- tetragonal Sr2ZrTiO6 (strontium zirconium titanium oxide) (space group P4/mmm): PBE+D2 calculated minimum vertical band gap 2.442 eV
- tetragonal Br1 N1 Pt2 (space group P-4m2): revPBE calculated electronic band gap 0.0 eV
- cubic BaTiO3 (space group Pm-3m), +1.5% strain applied along the [110] axis: vdW-DF-C09 cell volume per atom 13 Å³ per atom; vs experiment: unstrained BaTiO3 (Pm-3m): volume 12.86 Å³/atom (diffraction)
- cubic SrZrO3 (strontium zirconium oxide) (space group Pm-3m), under 20 GPa pressure: r2SCAN meta-GGA conduction-band effective mass 0.47 mₑ
- Hf2GeSiO8 (space group I-4): MACE-MPA-0 (machine-learned potential) elastic stiffness c44 76.71 GPa, isotropic Poisson ratio (VRH) 0.311, longitudinal sound speed in the polycrystalline material 6.672 km/s, polycrystalline shear wave velocity 3.495 km/s, Debye characteristic temperature from elastic data 535.8 K
- orthorhombic Ge1 O8 Si1 Zr2 (space group Cmm2): SevenNet-l3i5 (machine-learned potential) ΔHf -2.6 eV per atom
- Zn4PtSeTe4 (space group P4mm): PET-MAD-S 1.6 (machine-learned potential) (remark: without LO-TO splitting) ω_max(Γ) 197 cm-1
- CdCrAlO4 (space group Imma): PBE+U ΔHf -2.5 eV per atom